When InGaSeTe [P3m1] is calculated with PBE+D3(BJ), the calculated band gap is 0.00 eV.
When SnGeO4 [Cmmm, #65] (+0.75% biaxial strain parallel to (001)) is calculated with HSE06@PBE, the calculated band gap is 2.67 eV.
When Ca3BN3 [P4/mmm] is calculated with PBEsol, the density ρ is 2.876 g/cc, the nearest-neighbor distance averaged over all atoms is 1.893 angstrom, the unit-cell edge length a is 3.521 angstrom, the c lattice constant is 8.061 angstrom and the average distance from the Ca site to its first coordination shell is 2.501 angstrom. Experimentally, Ca3BN3 (P4/mmm) has a = 3.549, c = 8.214 Å (diffraction).
When PtNi7Ge2Si6 [Pm, #6] (-1.2% biaxial strain parallel to (010)) is calculated with MACE-MPA-0 (machine-learned potential), the volume is 12.8 Å³/atom.
We ran PBE+D3(BJ) on portlandite CaH2O2 (+4.5% (0001) biaxial strain, out-of-plane dimension fixed) (remark: without LO-TO splitting) and found that its top zone-centre optical mode is 3712 cm^-1. Measurements on unstrained CaH2O2 (portlandite, P-3m1) find a highest zone-centre phonon of 3637 cm⁻¹ (powder, FTIR).
We ran PBE on Pb4SnSe5 [I4/mmm, #139] and found that its compression modulus is 47 GPa.
We ran PET-OMAD-S (machine-learned potential) on Cs2CuAlCl6 [P4/mmm, #123] and found that its compression modulus is 24 GPa.
We ran PET-OMat-S (machine-learned potential) on fluorite-type cobalt disilicide [Fm-3m, #225] (remark: without LO-TO splitting) and found that its top zone-centre optical mode is 342 cm^-1.
We ran PBE on GeSi2N4 [Pm] (-3% uniaxial strain along [001], other dimensions held) and found that its hole conductivity effective mass (directional harmonic mean) is 1.114 m0 and its tension-positive uniaxial stress is -10.74 GPa.
We ran PBE+U on Na2Li3VO5 [C2/c, #15] and found that its largest single-site spin moment (m_max) is 0.000 μ_B.
We ran PBEsol on a 2D sheet of Zr2S3Se (remark: doubtful) and found that its electron effective mass is 1.15 m0.
We ran WC on InH2F [P4/mmm, #123] and found that its average DOS within approximately ±0.2 eV of the Fermi level is 0.072 states/eV per atom.
When GeSi7C8 [R3m] (+1.6% biaxial strain in the (0001) plane, other dimensions held) is calculated with r²SCAN, the hole conductivity effective mass (directional harmonic mean) is 0.618 m0, the strain energy Es is 9.987 meV per atom and the mean in-plane normal stress in the tension-positive convention is 9.164 GPa.
We ran PBEsol on zinc-blende scandium(III) nitride and found that its total energy with respect to the NaCl-type structure is 372.6 meV per atom.
We ran PBE+D3(BJ) on ZrHf2S4Se2 [P3m1, #156] (+1% (0001) biaxial strain, out-of-plane dimension fixed) and found that its hole conductivity effective mass (directional harmonic mean) is 0.315 m0, its strain energy Es is 1.995 meV per atom and its mean in-plane normal stress in the tension-positive convention is 1.546 GPa.
We ran PBE on Mg2SnGeO6 [R3] (+2% uniaxial strain along [11-20]) and found that its mean transverse strain ε_trans is -0.530 %.
When ZrGe3Si2N8 [C2, #5] is calculated with PBEsol, the electron effective mass is 0.35 m0.
When a 2D sheet of WNbSTe3 is calculated with PBEsol, the average DOS within approximately ±0.2 eV of the Fermi level is 0.479 states/eV per atom and the average in-plane Young's modulus of the sheet is 83.17 N/m.
When Cd2MnSn2 [Imma, #74] is calculated with PBE, the formation enthalpy is 0.16 eV per atom.
We ran PBEsol on K2Cu2SeTe [P4mm, #99] and found that its softest optical mode frequency at q = 0 (negative if unstable) is -25.37 cm^-1.
We ran PET-MAD-S 1.6 (machine-learned potential) on cubic RbPbI3 [Pm-3m] and found that its compression modulus is 17 GPa.
When AlB2N3 [Cmc21] (+0.8% biaxial strain in the (010) plane) is calculated with MACE-MPA-0 (machine-learned potential), the strain energy Es is 1.649 meV per atom and the mean in-plane normal stress in the tension-positive convention is 4.448 GPa.
When W3GeSi5 [Imm2, #44] (applied [100]–[001] shear of +1.5%) is calculated with PBE (remark: doubtful), the average DOS within approximately ±0.2 eV of the Fermi level is 0.114 states/eV per atom.
We ran HSE06@PBE on Ga2PAs [P3m1, #156] (+1.6% [0001] uniaxial strain) and found that its calculated minimum direct band gap is 1.643 eV. In the lab, GaP0.5As0.5 (alloy, F-43m) shows a smallest direct gap of 2.04 eV (polycrystal, 1e+17 carriers per cm³, 300 K, electroreflectance).
When KLaNBr [R3m, #160] (+1.6% biaxial strain parallel to (11-20)) is calculated with PBEsol, the mean in-plane normal stress in the tension-positive convention is 1.204 GPa.
We ran PBE+D3(BJ) on Ga2NP [P-4m2, #115] and found that its volume is 15.7 Å³/atom.
We ran optB86b-vdW on Y3AlN4 [Pm] and found that its calculated minimum direct band gap is 1.802 eV.
When orthorhombic copper germanium selenide [Imm2, #44] (+0.5% biaxial strain parallel to (001)) is calculated with MS2, the calculated band gap is 0.00 eV. In experiments on unstrained Cu2GeSe3 (Imm2), the band gap is 0.78 eV (direct).
When C5Si [P3m1, #156] (-1.5% biaxial strain parallel to (0001)) is calculated with PBEsol, the ε(0) is 8.0.
When CuAlO2 (copper aluminum dioxide) [P3m1, #156] is calculated with PBE+D3 (remark: doubtful), the average DOS within approximately ±0.2 eV of the Fermi level is 0.242 states/eV per atom.
When ZrN [P-6m2] is calculated with MACE-MPA-0 (machine-learned potential), the total energy with respect to the NiAs structure type is 40.59 meV per atom.
When K5LiS6 [Amm2, #38] is calculated with SevenNet-0+D3(BJ) (machine-learned potential) (remark: doubtful: it relaxed to a cell whose proportions differ from the given one's by over 8%), the volume is 26.9 Å³/atom.